Simulation summary

Calculations on orthorhombic intermetallic Mn2Fe3Co3 [Pmm2, orthorhombic] with DFT-PBEsol (remark: doubtful) yield a d_max from Fe to its first coordination shell of 2.446 angstrom.
With DFT-PBE, we obtain for fcc platinum a volume of 15.6 Å³ per atom. As measured, it has a volume of 15.09 Å³/atom (diffraction).
With DFT-PBE, we obtain for trigonal Cu3In2AlO6 (copper indium aluminum oxide) [P-3m1, trigonal] an average electron effective mass of 0.57 m0.
With DFT-PBEsol, we obtain for rhombohedral intermetallic TaNb3Co8 [R3m, rhombohedral] (-3% biaxial strain in the (0001) plane) a lattice constant a of 4.558 angstrom, a cell parameter along the c axis of 23.55 angstrom, a density ρ of 10.95 g cm⁻³, an average nearest-neighbor distance ⟨d_NN⟩ of 2.425 angstrom, a smallest first-neighbour distance of niobium of 2.679 angstrom and a d_max from Nb to its first coordination shell of 2.895 angstrom.
With GFN1-xTB (tight binding), we obtain for rhombohedral PbSi6C5Ge2 [R3m, rhombohedral] a volume of 15.5 Å³ per atom.
Calculations on In2Ga2AlP5 [R3m] with DFT-PBEsol yield a volume of 22.2 Å³ per atom.
Calculations on monoclinic silicon dioxide [C2/c, monoclinic] (-0.75% uniaxial strain along [100]) with GLLB-SC yield a calculated energy band gap of 10.13 eV. Experimentally, unstrained SiO2 (phase not stated) has a band gap of 9.0 eV (300 K).
With DFT-PBEsol, we obtain for monoclinic Ga3Al2P2Sb3 [Cm, monoclinic] an average electron effective mass of 0.09 m0.
Calculations on hexagonal intermetallic WMoRu6 [P-6m2, hexagonal] (-0.75% uniaxial strain along [1-100]) with PET-OMAD-S (machine-learned potential) yield an E_strain of 0.846 meV per atom and a uniaxial stress (tension positive) of -2.699 GPa.
Calculations on trigonal TiWN (titanium tungsten nitride) [P31m, trigonal] (+1.2% biaxial strain in the (0001) plane) with PET-MAD-S 1.6 (machine-learned potential) yield an E_strain of 3.608 meV per atom and an avg. in-plane stress (+ = tension) of 4.132 GPa.
With DFT-PBE, we obtain for V2Te3 [R-3] a formation energy per atom of -0.30 eV/atom.
With GFN1-xTB (tight binding), we obtain for hexagonal MoSSe [P-6m2, hexagonal] (-0.75% biaxial strain in the (0001) plane) (remark: doubtful: it relaxed to a cell whose proportions differ from the given one's by over 8%) a calculated smallest valence-to-conduction band gap at the same k-point of 0.641 eV.
With DFT-PBE, we obtain for fluorite-type platinum dialuminide a minimum optical phonon frequency ω_min at the Γ point (imaginary modes negative) of 229.0 1/cm.
Calculations on Cd4S2SeTe [Cmmm] with DFT-PBEsol yield a density ρ of 6.758 g cm⁻³, an average nearest-neighbor distance ⟨d_NN⟩ of 2.778 angstrom, a lattice constant a of 7.971 angstrom, a unit-cell parameter b of 11.26 angstrom, a cell parameter along the c axis of 3.946 angstrom and a ⟨d_NN⟩ (Cd site, 6-fold coordination) of 2.808 angstrom.
Calculations on Na2CaOF2 [P4/mmm] (+1% biaxial strain in the (001) plane) with DFT-PBEsol yield a lattice constant a of 4.693 angstrom, a cell parameter along the c axis of 4.540 angstrom, a density ρ of 2.326 g cm⁻³, an average nearest-neighbor distance ⟨d_NN⟩ of 2.270 angstrom, a smallest first-neighbour distance of oxygen of 2.270 angstrom and a d_max from O to its first coordination shell of 2.347 angstrom.
With EAM (force field), we obtain for orthorhombic intermetallic Fe2CoAg [Pmmm, orthorhombic] a volume of 13.2 Å³ per atom.
Calculations on orthorhombic lanthanum trifluoride [Pnma, orthorhombic] (+1% uniaxial strain along [100]) with DFT-PBE yield a minimum optical phonon frequency ω_min at the Γ point (imaginary modes negative) of 74.12 1/cm.
Calculations on In2GaAl3N6 [P3m1] (at 2.5 GPa) with DFT-PBE yield a minimum optical phonon frequency ω_min at the Γ point (imaginary modes negative) of 56.52 1/cm.
Calculations on rhombohedral Ta2Mo2O11 (tantalum molybdenum oxide) [R-3m, rhombohedral] (+2.25% uniaxial strain along [11-20]) with PBE+D3(BJ) yield a mean transverse normal strain of -1.023 %.
With SevenNet-l3i5+D3(BJ) (machine-learned potential), we obtain for hexagonal BaAgAs (barium silver arsenide) [P63/mmc, hexagonal] a volume of 27.4 Å³ per atom. Experiment gives it a volume of 27.32 Å³/atom (diffraction).
With DFT (r2SCAN), we obtain for monoclinic intermetallic Ag2CuIn3Sn2 [Pm, monoclinic] a density of states within about 0.2 eV of the Fermi energy of 0.403 states/eV per atom.
With DFT-PBEsol, we obtain for MgZrAgTl [F-43m] a volume of 20.4 Å³ per atom.
Calculations on rhombohedral gallium(III) phosphide [R-3m, rhombohedral] with GW (G0W0@PBE) yield a calculated energy band gap of 1.28 eV. In experiments on GaP (zincblende, F-43m), the band gap is 2.2 eV (300 K).
Calculations on orthorhombic Al3O4 (aluminum oxide) [Imma, orthorhombic] (at 6 GPa) with DFT-PBE yield a volume of 9.5 Å³ per atom.
With DFT-PBEsol, we obtain for cubic intermetallic Ru2FeTa [Fm-3m, cubic] a magnetization M of 1.14 Bohr magnetons per atom.
Calculations on hexagonal ScCrInC (scandium chromium indium carbide) [P-6m2, hexagonal] (on the lattice of ScNbInC) with DFT-PBE yield a magnetization M of 0.46 Bohr magnetons per atom.
With DFT-PBEsol, we obtain for monoclinic Hf5TaN6 (hafnium tantalum nitride) [P2/m, monoclinic] a ⟨d_NN⟩ (Ta site, 6-fold coordination) of 2.234 angstrom.
With DFT (LDA), we obtain for cubic manganese monosilicide [Pm-3m, cubic] a density of states within about 0.2 eV of the Fermi energy of 0.951 states/eV per atom and an average Fermi velocity of 4.072 10⁵ m/s.
With DFT-PBEsol, we obtain for tetragonal AgLi2F3 (silver lithium fluoride) [I4/mmm, tetragonal] a volume of 11.7 Å³ per atom.
With DFT-PBEsol, we obtain for rhombohedral Ba2LaSbO6 [R-3, rhombohedral] a minimum optical phonon frequency ω_min at the Γ point (imaginary modes negative) of 34.27 1/cm, a direction-averaged optical dielectric constant of 4.373, a long-wavelength refractive index n_∞ averaged over polarisation directions of 2.091 and a birefringence (n_e − n_o) of -0.029.
With PBE+D3(BJ), we obtain for NiAs-type MoN [P63/mmc] a formation energy per atom of -0.52 eV/atom. In experiments on MoN (phase not stated), the formation enthalpy is -70 kJ/mol, or -0.363 eV/atom.
With CHGNet 0.3.0+D3(BJ) (machine-learned potential), we obtain for trigonal Hf2ZrS6 (hafnium zirconium sulfide) [P-3m1, trigonal] (+1.5% shear strain between [11-20] and [1-100]) an E_strain of 0.353 meV per atom and a stress in shear of 0.362 GPa.